DFT results

orthorhombic Y3CuO [Cmcm]
functional: r2SCAN meta-GGA
unit-cell parameter a: 3.599 Å
unit-cell parameter b: 12.06 Å
unit-cell parameter c: 9.393 Å
volumetric mass density: 5.642 g/cm3
mean nearest-neighbour distance: 2.539 Å
shortest interatomic distance d_min: 2.449 Å

orthorhombic Ca2BN2Cl [Pnma]
functional: r2SCAN meta-GGA
unit-cell parameter a: 11.65 Å
unit-cell parameter b: 3.895 Å
unit-cell parameter c: 9.008 Å
volumetric mass density: 2.509 g/cm3
mean nearest-neighbour distance: 1.934 Å
shortest interatomic distance d_min: 1.331 Å
expt.: a = 11.657, b = 3.891, c = 8.965 Å (single crystal, single-crystal diffraction, on the paper's own axes); Ca2BN2Cl (orthorhombic): density = 2.5 g/cm³ (from X-ray cell)